Mo$_3$TiNb$_2$ (No. 35) | PBEsol | DOS within ~0.2 eV of E$_F$ 0.988 states/eV per atom | shear modulus (VRH average) 73.85 GPa | E$_{Hill}$ 198.0 GPa | orientationally averaged unscreened plasma frequency 6.092 eV | orientation-averaged ρλ product 7.429 10⁻¹⁶ Ω m² | Poisson's ratio ν$_H$ in the Hill approximation 0.341
Zn$_4$HfY$_3$ (No. 123) | r²SCAN+SOC | DOS within ~0.2 eV of E$_F$ 0.790 states/eV per atom
La$_2$STeH$_2$ (No. 164) | r2SCAN | highest Γ-point phonon frequency of the simulation cell 1012 cm^-1
AlAuOSe (Cmme) | PBEsol | formation energy from the elements -1.0 eV/atom
Ga$_2$SeTe$_2$ (No. 9), biaxial ε$_∥$ = -1.5%, (010) plane | PBEsol | V/N 28 Å³ per atom
Hf3AlN2 (Immm) | r2SCAN | DOS within ~0.2 eV of E$_F$ 0.282 states/eV per atom
CaF$_2$ (No. 225), fluorite (C1) input geometry | r2SCAN | shear modulus (VRH average) 44.91 GPa | E$_{Hill}$ 115.7 GPa | elastic modulus C$_{11}$ 171.3 GPa | elastic modulus C$_{12}$ 50.58 GPa | elastic modulus C$_{44}$ 36.79 GPa [experiment: shear modulus = 40.9 GPa (polycrystal), Young's modulus = 98.6 GPa, C11 = 164 GPa (single crystal, 300 K), C12 = 46 GPa (cubic, single crystal, 298 K), C44 = 33.9 GPa (fluorite, single crystal, 298 K)]
Cu$_3$Rh$_2$ (No. 139), at 8 GPa | TASK | DOS within ~0.2 eV of E$_F$ 0.821 states/eV per atom | spin polarization P close to the Fermi level -48.91 % | largest on-site spin moment 0.732 Bohr magnetons
chalcopyrite-type ZnSiP$_2$ | PBEsol | V/N 19 Å³ per atom
InGaNBi (No. 31) | optPBE-vdW | V/N 23 Å³ per atom
ordered AlP$_{0.2}$Sb$_{0.8}$ (No. 82) | r2SCAN | hole eff. mass (directional harmonic avg.) 0.243 m_0
Hg$_4$Mg$_2$Se$_5$Te (No. 156), at the lattice parameters of Mg$_2$Cd$_4$Se$_5$Te | r2SCAN | lowest ω$_{opt}$(Γ) (< 0 if imaginary) 15.30 cm^-1
OsNaCsO$_4$ (No. 82) | MACE-MPA-0 (machine-learned potential) | shear modulus (VRH average) 4.66 GPa | E$_{Hill}$ 12.78 GPa | elastic modulus C$_{11}$ 32.70 GPa | elastic modulus C$_{12}$ 9.45 GPa | elastic modulus C$_{13}$ 11.38 GPa | elastic modulus C$_{33}$ 21.93 GPa
BaAgO2 (Cmmm) | PBEsol | DOS within ~0.2 eV of E$_F$ 0.461 states/eV per atom
ZnNi$_4$Yb (No. 216) | MACE-MPA-0 (machine-learned potential) | longitudinal wave speed c$_L$ in a polycrystal 4.511 km s⁻¹ | shear sound speed (polycrystalline) 2.427 km s⁻¹ | Debye temperature derived from elastic moduli 340.5 K
AlB$_4$N$_5$ (No. 44), +2% biaxial strain in (001), no Poisson relaxation | HSE06 | theoretical direct band gap 4.663 eV
Ir$_3$V$_2$ (No. 139) | HISS | V/N 14 Å³ per atom
BiBaO$_2$Cl (No. 107) | r2SCAN | V/N 22 Å³ per atom
Heusler AlCo$_2$Ti (No. 225), uniaxial strain ε = -1% along [110] | PBEsol (remark: without LO-TO splitting) | top zone-centre optical mode 360 cm^-1
Hf2N2S (Immm) | r2SCAN | lowest ω$_{opt}$(Γ) (< 0 if imaginary) 103.7 cm^-1
Li$_2$Rb$_2$OBr$_2$ (No. 139) | PBEsol | V/N 24 Å³ per atom
MgCs$_2$H$_4$ (No. 139) | vdW-DF2 | V/N 20 Å³ per atom [experiment: MgCs2H4 (Pnma): volume = 23.59 Å³/atom (diffraction)]
MgSr$_2$O$_2$ClBr (No. 107) | r2SCAN | density 4.303 g/cm³ | mean nearest-neighbour distance 2.427 angstrom | a-axis lattice constant 4.087 angstrom | c-axis length 16.03 angstrom | average Mg-site bond length (4 nearest neighbors) 2.044 angstrom
PtNi2Zn (I-4m2) | HSE06 | lowest ω$_{opt}$(Γ) (< 0 if imaginary) -234.5 cm^-1
Mn$_4$TiNb (No. 216) | r2SCAN (remark: doubtful) | V/N 13 Å³ per atom
Cs3Li3As2 (R-3m) | LDA | shear modulus (VRH average) 6.00 GPa | E$_{Hill}$ 16.20 GPa | elastic modulus C$_{11}$ 29.39 GPa | elastic modulus C$_{12}$ 11.50 GPa | elastic modulus C$_{13}$ 13.47 GPa
Ru2Ni3Ag (P4/mmm) | r²SCAN-L | V/N 13 Å³ per atom
BeTe (P-3m1) | AFQMC | E$_{coh}$ 3.363 eV/atom [experiment: BeTe (F-43m): cohesive energy = 661 kJ/mol (heats of formation)]
In3GaS3Se3 (R3), -1% biaxial strain in the (0001) plane | r2SCAN | a-axis lattice constant 6.593 angstrom | c-axis length 18.09 angstrom | density 5.467 g/cm³ | mean nearest-neighbour distance 2.555 angstrom | shortest center-to-vertex distance in the Se coordination polyhedron 2.636 angstrom | longest center-to-vertex distance in the Se coordination polyhedron 2.812 angstrom
AlSc$_2$N$_3$ (No. 11) | AK13 | theoretical band gap E$_g$ 1.1 eV
Y3ScC2Te2 (P3m1), on the lattice of Y3ScC2Se2 | PBEsol | phonon-limited in-plane resistivity ρ$_{ab}$ at 300 K 26.75 μΩ cm | phonon resistivity ρ$_{ph}$ parallel to c at T = 300 K 98.69 μΩ cm | electron-phonon coupling constant λ 0.211 | electron mean free path at 300 K 11.30 nm
Zn$_5$MgTe$_6$ (No. 156), biaxial ε$_∥$ = -1.6%, (10$\bar{1}$0) plane | r2SCAN (remark: without LO-TO splitting) | top zone-centre optical mode 298 cm^-1